First-principles data

Nb₂Mo₄Co₇ (space group R3m) by PBE -> mean density of states in a window of roughly ±0.4 eV centred on EF 1.226 states/eV per atom, electron spin polarization in an energy window around EF -2.96 %, largest local magnetic moment (spin contribution) 0.710 μB
Na₂AgI₃ (space group P-3m1) by MACE-MPA-0 (machine-learned potential) -> atomic volume 33 A^3/atom
Ni₆Ge₂Si (space group P-6) by PET-OMat-S (machine-learned potential) (remark: without LO-TO splitting) -> highest-frequency Γ mode without LO–TO splitting 378 1/cm
bcc Fe (space group Im-3m) by PBEsol -> atomic volume 11 A^3/atom [experimental value: volume = 11.76 Å³/atom (298 K, diffraction)]
Ni₆InAs (space group P4/mmm), -1.2% (100) biaxial strain by PBE -> strain energy per atom 2.285 meV atom⁻¹, average in-plane stress (σxx + σyy)/2 (tensile > 0) -2.494 GPa
Ni₂Ge (space group P6₃/mmc), [0001] axis strained uniaxially by +3% by PBEsol -> unit-cell edge length a 3.951 Å, c-axis length 5.167 Å, calculated density 9.035 g cm⁻³, mean distance to the closest neighbouring atom 2.382 Å, distance from nickel to the closest atom in its first coordination shell 2.281 Å, longest center-to-vertex distance in the Ni coordination polyhedron 2.621 Å [experimental value: unstrained Ni2Ge (B8_1, P63/mmc): a = 3.934, c = 5.056 Å]
NaLaTi₂O₆ (space group P4/mmm) by LAK (remark: doubtful: it includes the strain energy of another functional's geometry) -> formation enthalpy -3.4 eV/atom
Ti3Ru5RhAl3 (space group P4mm) by LDA -> computed band-gap energy 0.0 eV
gamma-CuBr (space group F-43m), +3% biaxial strain in (001), no Poisson relaxation by rev-vdW-DF2 -> strain energy per atom 11.92 meV atom⁻¹, average in-plane stress (σxx + σyy)/2 (tensile > 0) 2.578 GPa
Mg₄PbP₂Bi₂ (space group P4/mmm) by PBE (remark: doubtful: it includes the strain energy of another functional's geometry) -> formation enthalpy -0.2 eV/atom
W₂C (space group Pbcn), -1.6% (001) biaxial strain by rev-vdW-DF2 -> mean density of states in a window of roughly ±0.4 eV centred on EF 0.477 states/eV per atom
VFeSb (space group F-43m) by MACE-MPA-0 (machine-learned potential) -> min. optical phonon freq. at Γ (imag. as negative) 183.8 1/cm
NaCl-type InAs, +0.8% (111) biaxial strain by r2SCAN -> unit-cell edge length a 5.703 Å, calculated density 6.796 g cm⁻³, mean distance to the closest neighbouring atom 2.851 Å, distance from indium to the closest atom in its first coordination shell 2.851 Å, longest center-to-vertex distance in the In coordination polyhedron 2.851 Å, lattice strain Δd/d0 of the (111) planes -0.765 % [experimental value: unstrained InAs (F-43m): density = 5.655 g/cm³ (single crystal, 293 K)]
Ti₃Nb₃SnSb (space group R3) by PET-OMat-S (machine-learned potential) -> atomic volume 18 A^3/atom
BAl₂N₃ (space group P6₃mc) by r2SCAN -> min. optical phonon freq. at Γ (imag. as negative) 124.1 1/cm, orientationally averaged electronic relative permittivity εr,∞ 4.484, zero-frequency electronic refractive index (directional average) 2.118, birefringence (ne − no) -0.033
ordered Sn₀.₅Si₀.₅O₂ (space group P2₁) by PBE -> calculated density 3.114 g cm⁻³, mean distance to the closest neighbouring atom 1.683 Å, unit-cell edge length a 5.324 Å, lattice constant b 8.984 Å, c-axis length 5.400 Å, cell angle beta (conventional cell) 119.5 deg
HfRuC (space group P-62m) by BLYP -> mean density of states in a window of roughly ±0.2 eV centred on EF 0.472 states/eV per atom
InAl₂N₃ (space group P3m1), -4.5% (0001) biaxial strain by PBEsol -> min. optical phonon freq. at Γ (imag. as negative) 95.14 1/cm
ordered W₀.₇₅Mo₀.₂₅O₃ (space group Amm2), [010] axis strained uniaxially by +1.2% by PBE -> strain energy per atom 1.265 meV atom⁻¹, σ (uniaxial, tension positive) 2.460 GPa
Ti3HfCN3 (space group R3m) by optB88-vdW -> mean density of states in a window of roughly ±0.2 eV centred on EF 0.361 states/eV per atom
Ga₃AsSb₂ (space group Imm2) by PBE -> atomic volume 28 A^3/atom
β-Ti by WC -> atomic volume 16 A^3/atom [experimental value: volume = 17.68 Å³/atom (298 K, diffraction)]
Cu₆InSn (space group P4/mmm) by PBE -> formation enthalpy 0.0 eV/atom
ordered TiSi₀.₅Ge₀.₅ (space group P-6m2), +1% (11-20) biaxial strain by LDA -> ⟨vF⟩ 2.896 10⁵ m/s, strain energy per atom 1.043 meV atom⁻¹, average in-plane stress (σxx + σyy)/2 (tensile > 0) 1.207 GPa